DFT (LDA) gives NaLiSe2 in P63/mmc a volume per atom of 20.5 Å³/atom.
PET-OMAD-S (machine-learned potential) gives Zn2SnGeO6 in R3, No. 146 a volume per atom of 10.4 Å³/atom.
As measured, PtS2 (P-3m1) has a volume of 18.26 Å³/atom (diffraction). optB88-vdW predicts that platinum disulfide (PtS2) in P-3m1, No. 164 (remark: doubtful: it relaxed to a cell whose proportions differ from the given one's by over 8%) has a volume per atom of 18.8 Å³/atom.
DFT (r2SCAN) predicts that ScAlNb2O8 in C222, No. 21 (ε_biax = +2.4% in the (010) plane) has a volume per atom of 12.5 Å³/atom.